Simulation summary

Q: What does rev-vdW-DF2 give for Ir<sub>2</sub>ZnGe (P4/mmm, tetragonal)?
A: The V/N is 14.1 Å³/atom.

Task: estimate the PET-OMat-S (machine-learned potential) result for Ba<sub>4</sub>AsCl<sub>5</sub> (Immm, orthorhombic).
Answer: V/N 37.7 Å³/atom

Q: What does GGA-PBEsol give for CsTlIn<sub>2</sub>I<sub>4</sub> (P2/m, monoclinic)?
A: The V/N is 43.7 Å³/atom.

Q: What does MACE-MPA-0 (machine-learned potential) give for HgZn<sub>3</sub>SeTe<sub>3</sub> (Amm2, orthorhombic)?
A: The V/N is 30.0 Å³/atom.

Measurements on Na2TeO4 (Pbcn) find a volume of 13.22 Å³/atom (diffraction).
Task: estimate the PET-OMat-S (machine-learned potential) result for sodium tellurate(VI) (I-42m, tetragonal).
Answer: V/N 20.0 Å³/atom

Q: What does r2SCAN meta-GGA give for BaSbAsO<sub>6</sub> (P312, trigonal) (at 8 GPa)?
A: The V/N is 13.7 Å³/atom.

Q: What does SG4 give for Cd3Hg3Se5Te (P3m1)?
A: The V/N is 29.5 Å³/atom.

Q: What does HSE06 hybrid DFT give for Cd2Ga2O5 (R3m)?
A: The V/N is 12.5 Å³/atom.

Q: What does PET-OMAD-S (machine-learned potential) give for Ti<sub>6</sub>PdIn (Pm-3, cubic)?
A: The V/N is 16.4 Å³/atom.

Q: What does BEEF-vdW give for Ta<sub>2</sub>Nb<sub>3</sub>CN<sub>4</sub> (P-6m2, hexagonal)?
A: The V/N is 11.1 Å³/atom.

Q: What does TM give for LaY<sub>2</sub>LuO<sub>6</sub> (P3m1, trigonal)?
A: The V/N is 14.0 Å³/atom.

Q: What does DFT-LDA give for alpha-platinic oxide (P6<sub>3</sub>mc, hexagonal) (-1% biaxial strain in the (0001) plane)?
A: The V/N is 11.0 Å³/atom.

Experiment gives unstrained NbC (Fm-3m) a volume of 11.16 Å³/atom (diffraction).
Task: estimate the r2SCAN meta-GGA result for rock-salt NbC (Fm-3m) (-1% biaxial strain in the (110) plane).
Answer: V/N 11.1 Å³/atom

Q: What does N12 give for In<sub>3</sub>BN<sub>2</sub>P<sub>2</sub> (Pm, monoclinic)?
A: The V/N is 16.4 Å³/atom.

Q: What does GFN1-xTB (tight binding) give for InGaN2 (R-3m) (at 3 GPa)?
A: The V/N is 12.3 Å³/atom.

Task: estimate the r2SCAN meta-GGA result for CSi7 (Amm2).
Answer: V/N 17.4 Å³/atom

Task: estimate the HSE06+D3(BJ) result for InAlTe<sub>3</sub> (C2/m, monoclinic).
Answer: V/N 31.2 Å³/atom

Q: What does TPSS give for LaPdP (P-6m2, hexagonal)?
A: The V/N is 21.0 Å³/atom.

Q: What does r²SCAN+SOC give for ZrMoC2 (P63/mmc)?
A: The V/N is 11.4 Å³/atom.

Q: What does DFT-LDA give for Ba2MoZnN (P4/mmm) (remark: doubtful)?
A: The V/N is 24.5 Å³/atom.

Q: What does SevenNet-0 (machine-learned potential) give for TbSH (P4/nmm)?
A: The V/N is 15.8 Å³/atom.

Task: estimate the SevenNet-0 (machine-learned potential) result for tantalum monosulfide (P6<sub>3</sub>/mmc, hexagonal).
Answer: V/N 15.4 Å³/atom

Q: What does r²SCAN+SOC give for InGa2Al3Sb6 (P3m1) (+2% biaxial strain in the (11-20) plane)?
A: The V/N is 31.0 Å³/atom.

Measurements on TiCl4 (P21/c) find a volume of 29.62 Å³/atom (150 K, diffraction).
Q: What does r²SCAN+D3(BJ) give for TiCl4 (I-42m)?
A: The V/N is 29.4 Å³/atom.

Task: estimate the r2SCAN meta-GGA result for BaCaBi<sub>2</sub>O<sub>4</sub>I<sub>2</sub> (Amm2, orthorhombic) (+3% biaxial strain in the (001) plane).
Answer: V/N 24.4 Å³/atom

Q: What does PET-MAD-S 1.6 (machine-learned potential) give for Pb<sub>4</sub>MgS<sub>3</sub>Se<sub>2</sub> (I4mm, tetragonal)?
A: The V/N is 26.4 Å³/atom.

Task: estimate the GGA-PBEsol result for Ra<sub>2</sub>LaAsO<sub>6</sub> (Fm-3m, cubic).
Answer: V/N 15.1 Å³/atom

Task: estimate the GGA-PBEsol result for Cu<sub>2</sub>AlGaTe<sub>4</sub> (I-4, tetragonal).
Answer: V/N 26.9 Å³/atom

In the lab, Zr3O (R-3c) shows a volume of 17.83 Å³/atom (diffraction).
Task: estimate the SevenNet-l3i5 (machine-learned potential) result for Zr3O (R-3c).
Answer: V/N 18.2 Å³/atom

Task: estimate the PET-MAD-S 1.6 (machine-learned potential) result for TiMoAlN (P-6m2, hexagonal).
Answer: V/N 13.1 Å³/atom

Task: estimate the r2SCAN meta-GGA result for Ba2InO3Br (P4/nmm) (+1% biaxial strain in the (001) plane).
Answer: V/N 20.4 Å³/atom

Q: What does PET-MAD-S 1.6 (machine-learned potential) give for Cs2SrCdBr6 (Fm-3m)?
A: The V/N is 37.8 Å³/atom.